{"compound": "AuPt15Ni16Ge7Si24B", "space_group": "#1", "system": "(001) facet, NM calculation", "method": "r2SCAN meta-GGA", "surface energy σ [J/m²]": 0.95}
{"compound": "Tl3GeS3", "space_group": "#12", "method": "vdW-DF3-opt2", "magnetic moment [μ_B/atom]": 0.00}
{"compound": "NiSiTe", "space_group": "#166", "method": "r2SCAN meta-GGA", "magnetic moment [μ_B/atom]": 0.00}
{"compound": "MgHf(BO3)2", "space_group": "R-3", "method": "r2SCAN meta-GGA", "self-trapping energy E_ST of a hole [eV]": 0.83, "depth of the in-gap state of the self-trapped hole [eV]": 2.42}
{"compound": "cesium rubidium lithium telluride (Cs3RbLi3Te3)", "space_group": "#129", "method": "r2SCAN+rVV10", "ΔE_f [eV per atom]": -1.11}
{"compound": "vanadium dioxide(B)", "space_group": "#12", "method": "r2SCAN+U", "volume [Å³ per atom]": 11.4, "experiment": "volume = 11.42 Å³/atom (diffraction)"}
{"compound": "Ag3SbSe4", "space_group": "#121", "method": "r2SCAN+rVV10", "volume [Å³ per atom]": 27.1}
{"compound": "NbFeYCaO6", "space_group": "#4", "method": "r2SCAN meta-GGA", "theoretical electronic band gap [eV]": 0.77}
{"compound": "HfAu2", "space_group": "I4/mmm", "system": "no spin", "method": "r2SCAN meta-GGA", "calculated density [g/cm^3]": 17.27, "cohesive energy per atom [eV per atom]": 5.00, "Fermi-level density of states [per eV per atom]": 0.533}
{"compound": "CsKLi4Se2S", "space_group": "P4/nmm", "method": "HSEsol", "theoretical electronic band gap [eV]": 3.24}
{"compound": "Co3Sb4O6F6", "space_group": "#146", "system": "neutral oxygen vacancy (V_O)", "method": "r2SCAN+U", "M_tot(with vacancy) − M_tot(pristine) [Bohr magnetons]": 0.00}
{"compound": "AlAsSe3", "space_group": "#12", "method": "an optimally tuned hybrid (PBE-based)", "tuned short-range Fock exchange fraction α [%]": 34.7, "mean-square spread of the Wannier orbital chosen for optimal tuning [Å²]": 2.28}
{"compound": "cesium lanthanum tin telluride (CsLa3SnTe3)", "space_group": "#221", "method": "r2SCAN+rVV10", "ΔE_f [eV per atom]": -1.41}
{"compound": "titanium niobium carbide (Ti2NbC2)", "space_group": "#15", "method": "r2SCAN meta-GGA", "theoretical electronic band gap [eV]": 0.00}
{"compound": "Pa3ThY3Ge2Si11", "space_group": "#6", "method": "r2SCAN meta-GGA", "calculated density [g/cm^3]": 6.94, "cohesive energy per atom [eV per atom]": 5.42, "Fermi-level density of states [per eV per atom]": 0.618}
{"compound": "iron aluminate (FeAl2O4)", "space_group": "#141", "method": "r2SCAN+U", "elastic shear modulus [GPa]": 86, "E [GPa]": 227, "experiment": "FeAl2O4 (hercynite spinel, Fd-3m): shear modulus = 84 GPa"}
{"compound": "Ga2CaSrLi2N4", "space_group": "#14", "method": "r2SCAN+U, at the ground state's structure", "estimated depth of the Ce³⁺ 5d level below the conduction band edge [eV]": 0.06}
{"compound": "NiPtSi", "space_group": "Pnma", "system": "(210) surface, slab: large", "method": "r2SCAN meta-GGA", "E_ads of H2O (r2SCAN) [eV]": -0.44, "E_ads of NH3 (r2SCAN) [eV]": -0.86, "H2O adsorption energy minus NH3 adsorption energy with the r2SCAN meta-GGA functional [eV]": 0.41}
{"compound": "BaFe10Ge5", "space_group": "P4/m", "method": "r2SCAN meta-GGA", "volume [Å³ per atom]": 15.3}
{"compound": "intermetallic KCoGa5", "space_group": "#63", "method": "r2SCAN+rVV10", "theoretical electronic band gap [eV]": 0.00}
{"compound": "calcium magnesium oxide (Ca2MgO3)", "space_group": "#164", "method": "HSE06 hybrid DFT", "theoretical electronic band gap [eV]": 5.73}
{"compound": "strontium gold bismuth antimonide (SrAu2BiSb)", "space_group": "#11", "method": "r2SCAN+rVV10", "magnetic moment [μ_B/atom]": 0.00}
{"compound": "titanium tin oxide (Ti2SnO6)", "space_group": "#150", "method": "HSE06 hybrid DFT", "theoretical electronic band gap [eV]": 3.81}
{"compound": "intermetallic Cu2GaBi2", "space_group": "#139", "method": "r2SCAN meta-GGA", "magnetic moment [μ_B/atom]": 0.00}
{"compound": "La6Nd2O10NF", "space_group": "P2/m", "method": "r2SCAN meta-GGA", "ΔE_f [eV per atom]": -3.50}
{"compound": "strontium lead selenide (Sr3PbSe4)", "space_group": "#217", "method": "HSE06 hybrid DFT", "theoretical smallest direct gap [eV]": 3.40, "theoretical band gap with SOC [eV]": 2.63}
{"compound": "SrV6O15", "space_group": "P1", "method": "r2SCAN+U", "incompressibility [GPa]": 93}
{"compound": "Al4Ru4Fe4Nb3Ta", "space_group": "#215", "method": "HSE06 hybrid DFT", "theoretical electronic band gap [eV]": 0.78}
{"compound": "ZrNbC2", "space_group": "P63/mmc", "method": "r2SCAN meta-GGA", "incompressibility [GPa]": 267}
{"compound": "Mg10Y2CaSr3Li2N12", "space_group": "#12", "method": "DD-RSH-CAM with spin-orbit coupling", "theoretical difference between the lowest direct and fundamental band gaps (E_dir − E_g) in DD-RSH-CAM [eV]": 0.02}
{"compound": "Cu5Al5GeO12", "space_group": "P2/m", "method": "r2SCAN+U+rVV10", "incompressibility [GPa]": 169}
{"compound": "intermetallic Nb3V", "space_group": "#225", "system": "(331) facet", "method": "r2SCAN+rVV10", "surface energy σ [J/m²]": 2.71}